Task: estimate the WC result for Hf1 P1 Ti1 (No. 189).
Answer: DOS within ~0.2 eV of E_F 0.896 states/eV per atom

Q: What does GGA-PBEsol give for neptunium disilicide (No. 15) (+4.5% biaxial strain in the (001) plane, other dimensions held) (remark: doubtful)?
A: The energy relative to the unstrained structure is 53.81 meV per atom.

Q: What does rVV10 give for thiourea (CH4N2S) (No. 62) (+2.4% uniaxial strain along [001])?
A: The volume is 10.7 Å3/atom.
As measured, unstrained CH4N2S (Pnma) has a volume of 11.27 Å³/atom (diffraction).

Q: What does r²SCAN give for C1 Cl6 Sr6 Te1 (No. 123)?
A: The reflectance R at λ = 589 nm is 12.44 %, the refractive index at a wavelength of 589 nm is 1.970, the extinction coefficient k at 589 nm is 0.422, the refractive index at a wavelength of 193 nm is 1.977 and the extinction coefficient k at 193 nm is 0.672.

Q: What does r2SCAN+rVV10 give for C7H6P2 (No. 4)?
A: The theoretical E_gap is 2.44 eV.

Task: estimate the r²SCAN result for cesium hexachlorotantalate(V) (No. 12).
Answer: E_f -1.82 eV/atom
In the lab, CsTaCl6 (phase not stated) shows a formation enthalpy of -1410 kJ/mol (single crystal, 298 K).

Q: What does r²SCAN give for Hf2 Ni4 Si4 Zr1 (No. 71) (+1% uniaxial strain along [001])?
A: The a-axis lattice constant is 3.822 angstrom, the b lattice parameter is 6.345 angstrom, the cell length c is 12.71 angstrom, the theoretical density is 8.568 g/cc, the avg. NN distance r_NN is 2.456 angstrom and the min. Ni–1NN distance is 2.343 angstrom.

Task: estimate the HSE06+D3(BJ) result for oxammite (C2H10N2O5) (at 4 GPa).
Answer: theoretical E_gap 5.02 eV